DFT results

PBE0@PBE gives ordered GaSe0.25S0.75 (P3m1) (-0.8% biaxial strain in the (0001) plane) a calculated width of the largest electronic gap close to EF of 2.903 eV and a calculated occupied-unoccupied gap of 2.903 eV.

PW91 predicts that ordered Ba0.5Sr0.5HfO3 (Imm2) (remark: doubtful) has a mh* (harmonic average over directions) of 2.298 m_0.

GGA-PBE predicts that the neutral C self-interstitial (C_i) in 211 MAX phase Nb2AlC (periodic cell with 32 atoms) has a maximum atomic displacement in the host lattice of 0.179 Å.

RPBE predicts that the neutral vacancy (v_Ru) in face-centered cubic Ru (relative to the pure elements, supercell of 27 atoms) (remark: doubtful: it includes the strain energy of another functional's geometry) has a formation enthalpy of 2.19 eV.

In the lab, bulk InP (sphalerite, F-43m) shows a band gap of 1.35 eV (at Γ). HSE06@PBE predicts that the (110) InP surface (12.6 Å slab) has a calculated direct gap Eg,dir of 1.599 eV.

r2SCAN+SOC gives Hf2ZrC3 (P-3m1) a density of states N(E) averaged over approximately EF ± 0.2 eV of 0.120 states/eV per atom.

PBE+D3(BJ) gives Sb on the Se site (Sb_Se) (site 2 of 7) in ordered WSe1.75Te0.25 (P3m1) (sublattice concentration 1/21) (remark: doubtful) a cell spin magnetic moment of 0.499 Bohr magnetons and a maximum local spin moment of 0.058 Bohr magnetons.

PBE+D3 gives the (11-20) surface of Cd3ZnS2Se2 (R3m) (6.2 Å film) an IP of 5.81 eV.

Experimentally, CsCdBr3 (Pm-3m) has a volume of 30.28 Å³/atom (diffraction). r2SCAN meta-GGA predicts that cubic CsCdBr3 has an average volume per atom of 34.1 A^3/atom.

PBE+D3(BJ) gives the (100) surface of In2Te5 (I4/m) (4.0 Å film) an E_vac − EF of 5.28 eV.

r2SCAN meta-GGA gives Zr on the Ti site (Zr_Ti) (site 2 of 2) in Ti2HfCN2 (Imm2) (sublattice concentration 1/10) a lattice parameter along the a axis of 3.118 Å, a b of 4.391 Å, a c-axis lattice parameter of 9.373 Å, a mean dopant–neighbour distance over the 6 closest atoms of 2.245 Å and an atomic volume change ΔΩ/Ω0 of 1.785 %.

DFT-LDA predicts that ordered SnS0.5Se0.5Te (P3m1) has a compression modulus of 37 GPa.